Simulation summary

Calculations on NaLaHf$_{2}$O$_{6}$ (P4/mmm, no. 123) (12 GPa) with PBE yield a volume of 13.0 Å³/atom.

Calculations on Al4P2AsSb (Pmm2) with GFN1-xTB (tight binding) yield a volume of 22.3 Å³/atom.

Calculations on SnWO$_{5}$ (Pm, no. 6) with PBEsol yield a volume of 13.6 Å³/atom.

With r2SCAN, we obtain for IrWO$_{5}$ (Amm2, no. 38) (-0.8% biaxial strain parallel to (001)) a volume of 13.0 Å³/atom.

In experiments on unstrained CuInO2 (R-3m), the volume is 13.60 Å³/atom (diffraction). Calculations on 3R-CuInO$_{2}$ (-1% biaxial strain parallel to (0001)) with PBE yield a volume of 13.9 Å³/atom.

Calculations on ordered Cd$_{0.5}$Hg$_{0.5}$Se (R3m, no. 160) (-2% biaxial strain parallel to (0001)) with Stillinger-Weber (force field) yield a volume of 27.2 Å³/atom.

With PET-OMat-S (machine-learned potential), we obtain for ordered Cd$_{0.8}$Zn$_{0.2}$S$_{0.4}$Te$_{0.6}$ (R3m, no. 160) a volume of 30.7 Å³/atom.

Calculations on hexagonal CsMgCl$_{3}$ (-0.75% [0001] uniaxial strain) with LDA yield a volume of 25.8 Å³/atom.

With PBEsol, we obtain for ordered Mg$_{0.5}$Cd$_{0.5}$SnO$_{3}$ (R3, no. 146) (+4.5% [0001] uniaxial strain) a volume of 12.5 Å³/atom.

With PBEsol, we obtain for SrCu$_{2}$N$_{2}$ (P2/m, no. 10) a volume of 13.7 Å³/atom.

When CdTe (F-43m) is measured, the volume is 34.01 Å³/atom (diffraction). Calculations on CdTe with TPSS yield a volume of 36.1 Å³/atom.

With PET-MAD-S 1.6 (machine-learned potential), we obtain for MgRu6As2P2 (Amm2) (-1% biaxial strain in the (001) plane) a volume of 14.1 Å³/atom.